Ca2NiO4 (space group I4/mmm), spins alternating (001) planes / DFT-HSE06 (remark: doubtful: the run may have ended in a false, metastable or unconverged electronic or spin state) / largest spin moment on one atom: 0.179 μB
Hf2WPt (space group #123) / PET-OMAD-S (machine-learned potential) / volume: 17.8 Å³ per atom
Ag4Zn2TiGeS8 (space group #5) / DFT-r2SCAN / mean distance from the S site to its 4 nearest neighbours: 2.423 Å
BiNiO3 (space group R-3c) / SevenNet-0 (machine-learned potential) (remark: without LO-TO splitting) / highest zone-center phonon frequency: 428 cm⁻¹
BiN2F5 (space group #71) / rev-vdW-DF2 / shear modulus (Hill average): 7.38 GPa / Young's modulus (Hill average): 18.93 GPa / Poisson's ratio (Hill average): 0.283
TlAu2Sb (space group #123) / DFT-r2SCAN / density of states within about 0.2 eV of the Fermi level: 0.418 states/eV per atom / mean Fermi velocity: 9.976 10⁵ m/s
Ni5In3 (space group #65) / DFT-PBEsol / calculated band gap: 0.00 eV
UGeSe (space group #139), uniaxially strained by +0.5% along [001] / mBEEF / net magnetic moment: 0.71 μB per atom
Zn4AlGaO7 (space group P63/mmc) / ωB97X / calculated band gap: 8.16 eV
Sn5SSe3Te (space group I4mm) / DFT-r2SCAN / calculated smallest direct gap: 0.261 eV
La2CuO4 (space group Cmce), -1.5% biaxial strain in the (001) plane / DFT-PBEsol / density of states within about 0.4 eV of the Fermi level: 0.165 states/eV per atom / energy relative to the unstrained cell: 4.379 meV/atom / mean in-plane stress, positive in tension: -3.322 GPa
CdZn (space group #221) / DFT-HSE06 / calculated band gap: 0.00 eV
WCu2Al (space group #123) / DFT-HSE06 / density of states within about 0.2 eV of the Fermi level: 0.190 states/eV per atom / mean Fermi velocity: 8.659 10⁵ m/s / shear modulus (Hill average): 92.42 GPa / Young's modulus (Hill average): 237.3 GPa / elastic constant C11: 315.9 GPa / elastic constant C12: 119.5 GPa
Ca2HgO3 (space group #71) / r²SCAN+D3(BJ) / static dielectric constant: 19.5
LaAu2Hg2 (space group #139) / GAM / formation energy: -0.13 eV per atom
Y3Fe5O12 (space group #230) / DFT-HSE06 (remark: doubtful: the run may have ended in a false, metastable or unconverged electronic or spin state) / net magnetic moment: 0.85 μB per atom [lab value: saturation moment per atom = 0.25 μB (garnet, single crystal, 5.5 K, vibrating sample magnetometry)]
87R-SiC, biaxially strained by +2.4% in the (11-20) plane / DFT-HSE06 / calculated band gap: 2.63 eV [lab value: unstrained SiC (4H, P63mc): band gap = 3.26 eV (300 K)]
ReB3 (space group #166) / SCAN+rVV10 / formation energy: -0.05 eV per atom
Ga2AlAs2Bi (space group #156) / DFT-PBEsol / formation energy: -0.14 eV per atom
Ba3ZrTi2O9 (space group #38), at a pressure of 12 GPa / evGW0@r²SCAN / calculated band gap: 4.12 eV
Fe4SiGe3 (space group #8), alternating spin-up and spin-down (010) planes / DFT-PBEsol / net magnetic moment: 0.00 μB per atom
MgGeTeO6 (space group #149) / SevenNet-l3i5 (machine-learned potential) / volume: 11.3 Å³ per atom
Rb2CaSe2O8 (space group #166) / OFR2 / mean electron effective mass: 0.51 electron masses
chalcopyrite-type CuPN2, (001)-plane biaxial strain: +2.4%, cell clamped out of plane / DFT-r2SCAN / calculated smallest direct gap: 2.397 eV